Calculated properties

Experimentally, Ca(OH)2 (P-3m1) has a bulk modulus of 39.6 GPa (trigonal portlandite (brucite group), single crystal, Brillouin spectroscopy).
Q: What does AM05, Reuss's bound, as under hydrostatic pressure give for portlandite calcium dihydroxide?
A: The bulk modulus is 25 GPa.

Q: What does r²SCAN+rVV10 give for hausmannite (manganomanganic oxide) (remark: the highest of several in any direction; with HSE06's ε∞)?
A: The LO phonon at Γ is 711 cm⁻¹.

Q: What does revPBE+D3 give for Hg3AsS4Br [P6_3mc]?
A: The formation energy is -0.2 eV per atom.

Experiment gives BaZnOS (Cmcm) a volume of 19.47 Å³/atom (240 K, diffraction).
Q: What does vdW-DF2 give for BaZnOS (barium zinc oxysulfide) [Cmcm]?
A: The volume is 21 Å³ per atom.

When Pb2NbO2(SeO3)2Cl (P21) is measured, the volume is 16.40 Å³/atom (293 K, diffraction).
Task: estimate the DFT (PBE) result for Pb2NbO2(SeO3)2Cl [P2_1].
Answer: volume 18 Å³ per atom

Task: estimate the optB88-vdW result for CsLiSO4 (lithium caesium sulphate) [Pnma].
Answer: formation energy -2.0 eV per atom

In the lab, NbBr5 (P-1) shows a volume of 30.28 Å³/atom (215 K, diffraction).
Task: estimate the HSE06+D3 result for NbBr5 (niobium(V) bromide) [P-1].
Answer: volume 30 Å³ per atom

In the lab, CaMoO4 (I41/a) shows a volume of 12.99 Å³/atom (298 K, diffraction).
Q: What does optB88-vdW give for scheelite-type CaMoO4 [I41/a]?
A: The volume is 13 Å³ per atom.

Experimentally, KOs2O6 (Fd-3m) has a volume of 14.25 Å³/atom (diffraction).
Q: What does r²SCAN+D4 give for pyrochlore KOs2O6?
A: The volume is 14 Å³ per atom.

As measured, Bi2MnTe4 (R-3m) has a = 4.324, c = 40.888 Å (295 K, X-ray powder diffraction).
Q: What does BEEF-vdW give for Bi2MnTe4 (manganese bismuth telluride) [R-3m]?
A: The lattice constant a is 4.396 Å and the lattice constant c is 42.844 Å.

When RbF (Fm-3m) is measured, the band gap is 10.0 eV (cubic NaCl).
Q: What does revPBE+D3 give for B1 rubidium fluoride?
A: The calculated band gap is 5.8 eV.

Q: What does r2SCAN meta-GGA give for CsCl-type YCu?
A: The volume is 21 Å³ per atom.

Experimentally, MgTi2O5 (Cmcm) has a bulk modulus of 158 GPa (karrooite (pseudobrookite type), disordered cations, K' fixed at 4, high-pressure X-ray diffraction).
Q: What does r2SCAN meta-GGA give for karrooite (magnesium dititanate)?
A: The bulk modulus is 178 GPa.

Q: What does r²SCANh give for PbBrF (lead bromide fluoride) [P4/nmm]?
A: The formation energy is -1.9 eV per atom.

Experimentally, Ni3P (I-4) has a = 8.95, c = 4.386 Å (powder, X-ray diffraction).
Q: What does vdW-DF2 give for nickelphosphide (trinickel phosphide)?
A: The lattice constant a is 9.225 Å and the lattice constant c is 4.501 Å.

In experiments on Ge (Fd-3m), the highest zone-centre phonon is 301 cm⁻¹ (Raman spectroscopy).
Q: What does optB86b-vdW give for alpha-germanium (remark: without LO-TO splitting)?
A: The highest zone-center phonon frequency is 280 cm⁻¹.

Experimentally, K2CrO4 (Pnma) has a refractive index of 1.74 (rhombic, at 589 nm).
Task: estimate the PBE0 result for K2CrO4 [Pnma] (remark: of the electrons alone, at long wavelengths).
Answer: refractive index 1.59 and birefringence 0.0166

In the lab, RbBiGeS4 (monoclinic) shows a band gap of 2.23 eV.
Task: estimate the HSE06 hybrid DFT result for RbBiGeS4 [P2_1/c].
Answer: calculated band gap 3.0 eV

Q: What does SCAN give for olivine-type Tm2ZnS4?
A: The formation energy is -1.9 eV per atom.

Q: What does MS2 give for KAsSe2 [Cc]?
A: The calculated band gap is 1.9 eV.

Experimentally, CaMg(CO3)2 (R-3) has a bulk modulus of 94.1 GPa (dolomite, single crystal, high-pressure single-crystal X-ray diffraction).
Q: What does r²SCAN+D3, Reuss's bound, as under hydrostatic pressure give for dolomite calcium magnesium dicarbonate?
A: The bulk modulus is 97 GPa.

In experiments on URu2Si2 (I4/mmm), the volume is 16.37 Å³/atom (diffraction).
Q: What does rev-vdW-DF2 give for URu2Si2 [I4/mmm]?
A: The volume is 16 Å³ per atom.

Experiment gives HoVO4 (I41/amd) a volume of 12.98 Å³/atom (diffraction).
Q: What does optB86b-vdW give for HoVO4 (holmium vanadate) [I4_1/amd]?
A: The volume is 13 Å³ per atom.

In the lab, RbSn2Br5 (I4/mcm) shows an optical gap of 3.08 eV (powder, 295 K, diffuse reflectance).
Q: What does G0W0 and the Bethe-Salpeter equation, for the lowest exciton, which may be dark or indirect give for RbSn2Br5 [I4/mcm] (r2SCAN+rVV10 optimized structure) (remark: estimated for the indirect exciton, with the direct one at 3.77 eV)?
A: The calculated optical gap is 3.53 eV.

Experimentally, PtGe (Pnma) has a formation enthalpy of -91 kJ/mol (by direct synthesis calorimetry).
Q: What does HSE06 hybrid DFT give for MnP-type platinum monogermanide [Pnma]?
A: The formation energy is -0.6 eV per atom.

Q: What does rev-vdW-DF2 give for RbClO3 (rubidium chlorate) [R3m] (remark: without LO-TO splitting)?
A: The highest zone-center phonon frequency is 877 cm⁻¹.

Task: estimate the AM05 result for monoclinic Fe4Al13.
Answer: volume 14 Å³ per atom

Experimentally, Cu2MnIn (Fm-3m) has a = 6.21 Å (L2_1 Heusler).
Q: What does vdW-DF3-opt2 give for L21 Cu2MnIn?
A: The lattice constant a is 6.145 Å.

When LiBH4 (Pnma) is measured, the formation enthalpy is -190 kJ/mol (at 298 K, by solution calorimetry).
Q: What does RPBE give for LiBH4 (lithium tetrahydridoborate) [Pnma] (remark: it relaxed far from the starting structure)?
A: The formation energy is -0.3 eV per atom.

Task: estimate the PBE+D3 result for tetragonal sodium tetrathioantimonate (remark: the highest polar mode's).
Answer: TO phonon at Γ 381 cm⁻¹

When BaSi2O5 (Pnma) is measured, the formation enthalpy is -585.5 kcal/mol (298 K).
Q: What does DFT (PBE) give for BaSi2O5 (barium disilicate) [Pnma]?
A: The formation energy is -2.9 eV per atom.

When SiAs2 (Pa-3) is measured, a = 6.023 Å (diffraction).
Q: What does AM05 give for pyrite-type silicon diarsenide [Pa-3]?
A: The lattice constant a is 6.010 Å.